First-principles data

rock-salt ScSb [Fm-3m], (001) surface, 14.7 Å film / PW91 (remark: doubtful: it includes the strain energy of another functional's geometry) / specific surface energy: 0.53 J/m2
Mo2SBr2 [Cmcm], neutral Br-on-S antisite defect (Br_S) (6-fold site), 30-atom cell, from the pure elements / LDA (remark: doubtful: it includes the strain energy of another functional's geometry) / E_f: 2.62 eV
CdZnO2 [P3m1], neutral missing Cd atom (v_Cd) (site 2 of 3), 36-atom cell / PBEsol (remark: doubtful: the moment doesn't fit the electron count, so bands are partly filled on this k-mesh) / total magnetization of the cell: 1.225 μB / highest spin moment of any atom: 0.311 μB
YAlO3 [R-3c], (11-20) surface, 5.3 Å film / PBEsol / avg. NN distance rNN: 1.913 Å / film thickness measured between the outermost atomic centers: 4.458 Å / minimum atomic pair distance r_min: 1.806 Å
CrGeTe2 [P-3m1], (10-10) facet, 3.6 Å film / PBE / E_vac − EF: 4.78 eV
NaLiS3 [Cmc21] / PBE (remark: doubtful: it includes the strain energy of another functional's geometry) / energy relative to the composition-weighted average of Na2S3 and Li2S3 in their Cmc21 forms: -12.61 meV per atom
Co3Si2 [P-6m2] / PBEsol / E_form: -0.38 eV per atom
Hf2ZrS6 [C2/m] / MACE-MPA-0+D3(BJ) (machine-learned potential) / lowest optical-branch frequency at the BZ center (negative for an imaginary mode): 49.11 cm⁻¹
WMoN [I41md], (110) facet, 6.0 Å film / PBE / E_vac − EF: 4.24 eV
NiCuIn [P3m1] / PBE / cell length a: 4.226 Å / unit cell dimension c: 2.868 Å / density: 8.872 g/cm^3 / avg. NN distance rNN: 2.555 Å / minimum atomic pair distance r_min: 2.469 Å
Sb2SeTe2 [Cm], (010) surface, 8.4 Å film / HSE06 / calculated direct band gap: 1.590 eV [observed: bulk Sb2SeTe2 (R-3m): band gap = 0.34 eV (296 K, optical transmission)]
silver sulphide [Cmcm], (100) facet, 9.3 Å film / LDA / VBM depth below vacuum: 5.85 eV
rock-salt AgCl [Fm-3m], (001) surface, 11.2 Å film / PBE / film thickness measured between the outermost atomic centers: 8.552 Å
hexagonal Ni3Sn, (0001) facet, 6.3 Å film / LDA (remark: doubtful: it includes the strain energy of another functional's geometry) / specific surface energy: 2.09 J/m2
CdHgZn2Se3S [Pm] / LDA / energy relative to the composition-weighted average of CdHgZn2S4 and CdHgZn2Se4 in their Pm forms: 15.31 meV per atom
GeSi2N4 [Imma], neutral missing N atom (v_N) (next to 2 Ge and 2 Si), 28-atom cell / PBEsol / mean outward NN displacement Δr around the defect: 0.001 Å / max. displacement of host atoms: 0.135 Å